First-principles data

According to HSE06, HgZn3TeSe3 (space group Pm) has a formation enthalpy of -0.66 eV atom⁻¹.
At the r2SCAN level, Ga5As4Sb (space group R3m) shows a formation enthalpy of -0.39 eV atom⁻¹.
At the HSE06 level, Be2SnZn2Se5 (space group Imm2, #44) shows a formation enthalpy of -0.69 eV atom⁻¹.
According to HSE06, wurtzite GaSb (space group P63mc) (remark: doubtful: it includes the strain energy of another functional's geometry) has a formation enthalpy of -0.24 eV atom⁻¹. Experimentally, GaSb (F-43m) has a formation enthalpy of -0.217 eV per atom.
At the rSCAN level, RbKMgCl4 (space group I4mm, #107) shows a formation enthalpy of -2.22 eV atom⁻¹.
According to r2SCAN, GeCdZn5Se7 (space group R3m) has a formation enthalpy of -0.67 eV atom⁻¹.
According to WC, FePt2Ni (space group P4/mmm, #123) has a formation enthalpy of -0.18 eV atom⁻¹.
According to LDA, Zr4AuInN2 (space group P-6m2, #187) (remark: doubtful: it includes the strain energy of another functional's geometry) has a formation enthalpy of -1.34 eV atom⁻¹.
At the PBEsol level, Hf2SnSTeSe4 (space group P1, #1) (remark: doubtful: it includes the strain energy of another functional's geometry) shows a formation enthalpy of -0.88 eV atom⁻¹.
At the SOGGA11 level, Zr5Cd (space group Cmmm) shows a formation enthalpy of -0.03 eV atom⁻¹.
At the rSCAN level, ScRuNiZn (space group Pmmm) shows a formation enthalpy of -0.39 eV atom⁻¹.
According to r2SCAN+SOC, Nb3Te4 (space group P63/m) has a formation enthalpy of -0.55 eV atom⁻¹.
At the HSE06 level, K2LiYI6 (space group Fm-3m, #225) shows a formation enthalpy of -1.60 eV atom⁻¹.
At the r2SCAN level, NiZnSi (space group P4_2/mmc, #131) shows a formation enthalpy of -0.15 eV atom⁻¹.
At the r2SCAN+SOC level, RbMgAuS2 (space group Cmme) shows a formation enthalpy of -1.20 eV atom⁻¹.
According to LDA, PbZn3SSe3 (space group Cm) has a formation enthalpy of -0.50 eV atom⁻¹.
At the r2SCAN level, Au2CdSnS4 (space group I-42m, #121) shows a formation enthalpy of -0.29 eV atom⁻¹.
According to LDA, Ag2Al2SSe3 (space group C2, #5) has a formation enthalpy of -0.64 eV atom⁻¹.
At the TM level, Ti3ZrC2As2 (space group P3m1, #156) (remark: doubtful: it includes the strain energy of another functional's geometry) shows a formation enthalpy of -1.00 eV atom⁻¹.
According to PBEsol, Li3PTe4 (space group I-43m, #217) has a formation enthalpy of -0.44 eV atom⁻¹.
At the rSCAN level, ScCoRhSi2 (space group I-4m2) shows a formation enthalpy of -0.89 eV atom⁻¹.
At the HSE06 level, quartz-type aluminum arsenate (remark: doubtful: it includes the strain energy of another functional's geometry) shows a formation enthalpy of -2.09 eV atom⁻¹. When it is measured, the formation enthalpy is -2.4721 eV/atom (298.15 K).
At the SevenNet-l3i5 (machine-learned potential) level, RbMgInF4 (space group I4mm, #107) shows a formation enthalpy of -2.81 eV atom⁻¹.
According to LDA, VTa2NbC4 (space group Pmmm, #47) (remark: doubtful: it includes the strain energy of another functional's geometry) has a formation enthalpy of -0.61 eV atom⁻¹.
At the PBEsol level, Zn2Si2Sb3As (space group C2) shows a formation enthalpy of 0.01 eV atom⁻¹.
At the r2SCAN level, Mg2HfTiAg8 (space group Immm, #71) shows a formation enthalpy of -0.06 eV atom⁻¹.
According to AM05, AgCu4 (space group I4/m, #87) has a formation enthalpy of 0.07 eV atom⁻¹.
At the LDA level, SrCa2Ag (space group P4mm, #99) shows a formation enthalpy of -0.14 eV atom⁻¹.
According to MS2, K2AgI2Br (space group Immm) (remark: doubtful: it includes the strain energy of another functional's geometry) has a formation enthalpy of -1.21 eV atom⁻¹.
According to HSE06, YAgSn (space group P-6m2, #187) (remark: doubtful: it includes the strain energy of another functional's geometry) has a formation enthalpy of -0.64 eV atom⁻¹.
At the PET-OMAD-S (machine-learned potential) level, Nb2WAl (space group Fm-3m, #225) shows a formation enthalpy of -0.06 eV atom⁻¹.
At the r2SCAN level, FeNi2S4 (space group C2/m, #12) (remark: doubtful) shows a formation enthalpy of -0.47 eV atom⁻¹.